Within PET-OMat-S (machine-learned potential), yttrium platinum borocarbide (I4/mmm) is found to have a lowest optical phonon frequency at Γ (imaginary shown as negative) of 64.77 cm⁻¹.
Within rVV10, C₄F₁₂O₅Sb₂ (C2/c) (at 4 GPa) is found to have an atomic volume of 11.8 Å³ per atom. Experimentally, C4F12O5Sb2 (C2/c) at ambient pressure has a volume of 14.76 Å³/atom (diffraction).